Formula & Space group & Case & Functional & Result & experimental value \\
\hline
ordered Hf$_{0.25}$Ti$_{0.75}$O$_{2}$ & P2 & +3% biaxial strain in the (001) plane & PBEsol & directional harmonic mean hole mass ⟨1/m$_{h}$*⟩⁻¹ 1.603 m_e; ΔE vs. the undeformed cell 18.22 meV per atom; mean in-plane normal stress in the tension-positive convention 9.015 GPa & - \\
Hf$_{3}$Cu$_{4}$Ge$_{2}$ & P$\bar{6}$2m & +3.6% uniaxial strain along [11-20] & PBE & cell volume per atom 16.0 Å³ per atom & - \\
TaTiSi$_{2}$ & Cmmm & - & PBEsol & crystal density 7.917 g cm⁻³; mean nearest-neighbour distance 2.563 Å; cell parameter a 3.543 Å; b-axis length 4.497 Å; cell length c 7.504 Å; mean distance d$_{avg}$ of the 12 nearest atoms from the Ta site 2.813 Å & - \\
10H-SiC & P3m1 & +1.2% uniaxial strain along [1-100] & PBE & cell volume per atom 10.6 Å³ per atom & unstrained SiC (P3m1): volume = 10.34 Å³/atom (diffraction) \\
ordered Ba$_{0.5}$Sr$_{0.5}$ZrO$_{3}$ & P4/mmm & +1.6% uniaxial strain along [100] & rigid-ion Morse (force field) & ΔE vs. the undeformed cell 3.917 meV per atom; applied uniaxial stress (σ > 0 for tension) 5.220 GPa & - \\
ordered HfSe$_{1.75}$Te$_{0.25}$ & Cm & - & HSE06 & calculated direct band gap 0.618 eV & - \\
ordered Ta$_{0.5}$Nb$_{0.5}$N & Pm & - & r2SCAN & average DOS within approximately ±0.4 eV of the Fermi level 0.119 states/eV per atom & - \\
ordered Cu$_{2}$P$_{0.5}$As$_{0.5}$ & P4mm & - & MACE-MPA-0 (machine-learned potential) & compression modulus 120 GPa & - \\